[LDA] tetragonal Y2SiMoO8 (I-4), biaxially strained by -1.2% in the (001) plane: calculated energy gap = 2.36 eV
[HSE06] tetragonal Ni2Al (I4/mmm), lattice parameters set to Pt2Al values: calculated energy gap = 0.00 eV
[SG4] monoclinic BeCdSn2SbAs3 (Cm), biaxially strained by -3.6% in the (001) plane: calculated energy gap = 0.00 eV
[r2SCAN+rVV10] tetragonal Hf2RhCu3 (P4mm), under 16 GPa: calculated energy gap = 0.00 eV
[mBEEF] tetragonal LaRu2Ge2 (I4/mmm): calculated energy gap = 0.00 eV
[PBEsol0] Na2PoI6 (I4/m): calculated energy gap = 3.14 eV
[DD-RSH-CAM] orthorhombic germanium oxide (Ibam), under 6 GPa: calculated energy gap = 6.69 eV [experiment: GeO2 (amorphous) at ambient pressure: optical gap 5.6 eV (absorption edge, fused glass)]
[HISS+SOC] cubic SrCd3O4 (Pm-3m): calculated energy gap = 1.84 eV
[HSE12] La3AuIn2 (P4/mmm): calculated energy gap = 0.00 eV
[r2SCANh] tetragonal Mg4P2O (I4/mmm): calculated energy gap = 2.47 eV
[HSE12s] cubic LiZrRhSi (F-43m): calculated energy gap = 2.08 eV
[PBE0] rhombohedral HgGeF6 (R-3): calculated energy gap = 5.56 eV
[mBJ] rhombohedral ordered Sc0.5Al0.5N (R3m): calculated energy gap = 3.98 eV
[TPSSh] trigonal ZrTiSnS6 (P3m1): calculated energy gap = 1.09 eV
[PBEsol+DMFT] delafossite PdCoO2 (R-3m), +3.6% shear strain between [11-20] and [0001]: calculated energy gap = 0.00 eV [experiment: unstrained PdCoO2 (R-3m): band gap 0 eV (a metal, no gap)]
[LDA] ScPdCuZn (F-43m): calculated energy gap = 0.00 eV